Simulation summary

Crystal  Space group  System  Theory  Remark  Calculated smallest direct gap [eV]  measured
monoclinic InSe  -  nanosheet, 4-layer slab  PBE+D3  -  1.423  bulk InSe (rhombohedral, R3m): smallest direct gap = 1.35 eV
ordered Hf₀.₅Zr₀.₅O₂(010)  Pc  film 15.1 angstroms in thickness  SCAN  -  3.973  -
ordered Mg₀.₅Zn₀.₅Se(11-20)  P3m1  film 8.2 angstroms in thickness  HSE06@PBE  -  3.383  -
CuInTe₂  P-4m2  nanosheet, 1 layer thick  DFT-HSE06  -  1.772  bulk CuInTe2 (I-42d): band gap = 0.96 eV
Al₃InAsSb₃(11-20)  R3m  film 8.7 angstroms in thickness  DFT-PBEsol  -  0.603  -
Ga3Al2P2As3  R3m  (11-20) surface, 4.0 Å film  PBE+D3  -  1.975  -
scheelite-type AgReO₄(001)  -  film 5.7 angstroms in thickness  HSE06@PBE  -  3.885  -
TiSnS₄(110)  Imma  film 5.1 angstroms in thickness  DFT-PBE  -  0.889  -
GaAlAs2  Cm  (010) surface, 8.0 Å film  HSE06@PBE  -  2.327  -
Na3SbS4  I-43m  (001) surface, 14.2 Å film  HSE06@PBE  -  3.140  -
rock salt AlN(110)  -  film 22.9 angstroms in thickness  DFT-PBEsol  -  1.276  AlN (F-43m): smallest direct gap = 5.93 eV (film, spectroscopic ellipsometry)
HgZnSeTe(11-20)  R3m  film 6.6 angstroms in thickness  DFT-HSE06  -  1.862  -
cubic LiI(001)  -  film 8.9 angstroms in thickness  HSE06@PBE  -  5.278  bulk LiI (Fm-3m): band gap = 5.9 eV
PbHgSeTe  P63mc  sheet, 1 layer  HSEsol  -  1.028  -
GaInAsSb(11-20)  P3m1  film 4.4 angstroms in thickness  DFT-PBEsol  -  1.599  -
w-BN(10-10)  P6₃mc  film 6.6 angstroms in thickness  DFT-PBEsol  -  4.583  BN (hexagonal (layered), P63/mmc): smallest direct gap = 6.42 eV (film, 300 K, photocurrent excitation spectroscopy)
zircon-type BNbO₄  -  -  HSE06@PBE  -  5.003  -
In₂AlNP₂(11-20)  P3m1  film 5.8 angstroms in thickness  DFT-HSE06  -  1.635  -
Bi₂Se₃  Pnma  -  DFT-r2SCAN  -  1.255  Bi2Se3 (tetradymite, R-3m): band gap = 0.27 eV (298 K)
AlInO₃(10-10)  P6₃/mmc  film 5.7 angstroms in thickness  DFT-r2SCAN  -  2.086  -
ordered Sn₀.₅Ge₀.₅O₂(010)  Cmmm  film 6.6 angstroms in thickness  DFT-PBEsol  -  1.375  -
Cs₂PdI₂F₄  C2/m  -  DFT-PBE  -  0.703  -
PNbS₄(100)  I-4  film 11.3 angstroms in thickness  DFT-HSE06  doubtful: the cells may differ in a second way, such as a distortion that only some of them made, so their differences needn't come from the stated change  1.727  -
LaYO₃(001)  C2/m  film 11.4 angstroms in thickness  vdW-DF-C09  -  3.850  -
Sc3Al2N5  C2/m  (100) surface, 13.2 Å film  DFT-PBEsol  -  0.992  -
ordered ZnS₀.₇₅Te₀.₂₅(11-20)  P3m1  film 9.8 angstroms in thickness  DFT-PBEsol  -  1.690  -
PbS  -  film with its surfaces parallel to the (001) planes, film thickness ~15 Å  DFT-PBE  -  0.585  -
Cd2SSe  R-3m  (11-20) surface, 7.9 Å film  DFT-r2SCAN  -  0.599  -
Mg4Zn3O7  C2/m  -  HSE06@PBE  -  4.865  -
M'-type YTaO₄(010)  -  film 16.6 angstroms in thickness  DFT-PBEsol  -  4.134  bulk YTaO4 (C2/c): band gap = 5.0 eV (transmittance)
1T-HfS2  P-3m1  sheet, 3 layers  MS2  -  2.136  -
3R-MoS₂  -  nanosheet, 2-layer slab  DFT (LDA)  -  1.742  -